DFT results

| compound | symmetry | system | theory | average volume per atom [Å3/atom] | experiment |
|---|---|---|---|---|---|
| α-Ti | P63/mmc | uniaxial strain ∥ [0001]: -1% | hybrid DFT (HSE06) | 17.1 | unstrained Ti (P63/mmc): volume 17.66 Å³/atom (diffraction) |
| Ba2GeS2Se2 | P21/m | - | DFT (r2SCAN) | 29.7 | - |